rev-vdW-DF2 predicts that Ti2RhAl5 (Cmmm) has a mean density of states in a window of roughly ±0.2 eV centred on E_F of 0.583 states/eV per atom. PBEsol+DMFT predicts that TaPd2 (Cmcm) ((001) biaxial strain, ε = +0.8%) has a largest lasting magnetic moment of any d shell in the paramagnetic regime of 0.021 Bohr magnetons, a largest instantaneous d-shell magnetic moment of 0.814 Bohr magnetons and an effective mass enhancement of 1.016. SevenNet-l3i5 (machine-learned potential) gives delta′-NbN (P6_3/mmc) (+1.6% axial strain in the [0001] direction) (remark: without LO-TO splitting) a top zone-centre optical mode of 655 cm-1. HSE gives AlB4P5 (R3m) (remark: doubtful) a calculated energy gap of 0.33 eV. r2SCAN+SOC gives TiVGe (I4/mmm) (-0.5% axial strain in the [100] direction) a mean density of states in a window of roughly ±0.2 eV centred on E_F of 0.519 states/eV per atom. HSE gives SnSi6C (P3m1) a B_0 of 94 GPa. GGA-PBEsol gives TaNbRuCu (P2/m) a B_0 of 227 GPa. r²SCAN gives CsKRbIrH6 (F-43m) an ω_max(Γ) of the simulation cell of 2070 cm-1. HSE predicts that In3Al2N4Sb (Imm2) has a calculated energy gap of 0.00 eV. RPA@r2SCAN predicts that ZrNbRu (I4mm) has a formation energy from the elements of -0.35 eV atom⁻¹. r²SCAN gives CaAg5Si (P4/mmm) a formation energy from the elements of 0.05 eV atom⁻¹. LDA gives Mo2Pd5Ir (Amm2) (+3.38% shear deformation between [100] and [001]) a mean density of states in a window of roughly ±0.2 eV centred on E_F of 0.775 states/eV per atom, an energy relative to the unstrained structure of 4.341 meV per atom and a shear stress τ of 2.934 GPa. GGA-PBEsol predicts that antifluorite Mg2Ge (remark: doubtful: the gap is so narrow that the bands may be crossed or inverted) has a calculated smallest valence-to-conduction band gap at the same k-point of 1.052 eV. Experiment gives Mg2Ge (Fm-3m) a smallest direct gap of 1.64 eV (antifluorite, E0 transition at k = 0, tentative assignment, electroreflectance). PET-OMat-S (machine-learned potential) predicts that Na2Se (Fdd2) has a mean atomic volume of 25.9 Å3/atom. As measured, Na2Se (Fm-3m) has a volume of 26.31 Å³/atom (diffraction). r²SCAN predicts that TiRhAs (F-43m) has a calculated energy gap of 1.04 eV. HISS gives ZnHg4SSe4 (Imm2) (fixed ZnCd4SSe4 cell) a calculated smallest valence-to-conduction band gap at the same k-point of 0.593 eV. GGA-PBEsol gives Pb2SiO4 (I4/mmm) a minimum optical phonon frequency ω_min at the Γ point (imaginary modes negative) of -48.40 cm-1, a direction-averaged optical dielectric constant of 6.811, a long-wavelength index of refraction (isotropic average) of 2.610 and a Δn (n_e − n_o) of -0.266. In the lab, Pb2SiO4 (phase not stated) shows a refractive index of 2.07 (at 589 nm, approximate). mBJ predicts that polar orthorhombic HfO2 (Pca2_1) (-3% axial strain in the [010] direction) has a calculated smallest valence-to-conduction band gap at the same k-point of 6.128 eV. Measurements on unstrained HfO2 (phase not stated) find a smallest direct gap of 5.9 eV. HSE06+D3(BJ) gives 1T-VTe2 (P-3m1) (+6.75% shear deformation between [1-100] and [11-20]) a calculated energy gap of 0.00 eV. RS-DDH gives Na2SnCl6 (P-31m) a calculated energy gap of 5.24 eV. PET-OMAD-S (machine-learned potential) gives In4AuSb5 (Imm2) (fixed In4GaSb5 cell) a minimum optical phonon frequency ω_min at the Γ point (imaginary modes negative) of 20.67 cm-1. PBEsol+SOC predicts that Zr2Co2Sn (Cmmm) has a calculated energy gap of 0.00 eV. r²SCAN gives RbK2ReO4 (I-4) (P = 10 GPa) (remark: without LO-TO splitting) a top zone-centre optical mode of 905 cm-1. HSE predicts that ZnInAlSeTe3 (P1) has a mean atomic volume of 31.0 Å3/atom.